* trigonal GeSn10C [P3m1]: r2SCAN+SOC density of states N(E) averaged over approximately E_F ± 0.4 eV 0.161 states/eV per atom
* orthorhombic Li2SnO3 [Cmmm]: PET-OMat-S (machine-learned potential) volume per atom 11 Å³/atom
* rhombohedral ordered Mg0.8Hg0.2S [R3m]: PBEsol elastic stiffness constant C13 40.34 GPa, elastic stiffness constant C33 91.63 GPa, elastic stiffness constant C44 15.24 GPa, Hill-averaged Poisson ratio 0.364, polycrystalline P-wave velocity 4.965 km/s, transverse sound velocity v_t of the polycrystalline aggregate 2.295 km/s
* In3NbO4 [Imm2]: AM05 electron band mass 0.65 m_0
* tetragonal Mg3BN3 [P4/mmm], at p = 4 GPa: r2SCANh calculated E_gap 1.3 eV
* orthorhombic Ba2TiOS3 [Immm]: HSE06 volume per atom 22 Å³/atom
* orthorhombic BaAl2Se4 [Ama2]: revPBE0 calculated E_gap 4.3 eV
* orthorhombic Y3Cu2 [Cmmm]: r2SCAN+SOC density of states N(E) averaged over approximately E_F ± 0.2 eV 0.864 states/eV per atom
* trigonal KNaTeBr6 [P312]: PET-OMAD-S (machine-learned potential) formation energy -1.1 eV per atom
* chalcopyrite CuInS2 [I-42d], -1% biaxial strain in the (100) plane: r2SCAN volume per atom 21 Å³/atom; vs lab value: unstrained CuInS2 (I-42d): volume = 21.22 Å³/atom (diffraction)
* tetragonal Ga4P2AsSb [P-42m]: r2SCAN bulk modulus B_0 73 GPa
* orthorhombic SnS [Pnma], (001) in-plane biaxial strain of -1.5%: LDA lowest optical phonon frequency at Γ (imaginary shown as negative) 46.90 1/cm
* trigonal Hf2WSSe5 [P3m1]: rVV10 density of states N(E) averaged over approximately E_F ± 0.2 eV 0.252 states/eV per atom, Hill shear modulus 26.09 GPa, Hill Young's modulus E_H 63.91 GPa, elastic stiffness constant C11 117.2 GPa, elastic stiffness constant C12 22.47 GPa, elastic stiffness constant C13 13.28 GPa
* monoclinic NiPtPd8Bi2 [C2/m]: PBEsol density of states N(E) averaged over approximately E_F ± 0.4 eV 0.887 states/eV per atom
* rhombohedral TaSe2 [R-3m], under uniaxial strain of -1.5% in the [11-20] direction: r2SCAN+D3(BJ) (remark: without LO-TO splitting) highest phonon wavenumber at q = 0 (without LO–TO splitting) 272 1/cm
* AlB2-type MnB2 [P6/mmm], under uniaxial strain of -0.75% in the [1-100] direction: EV93 density of states N(E) averaged over approximately E_F ± 0.4 eV 0.217 states/eV per atom, largest atomic spin magnetic moment 2.627 Bohr magnetons; vs lab value: unstrained MnB2 (P6/mmm): ordered moment = 2.6 μB (for Mn, 77 K)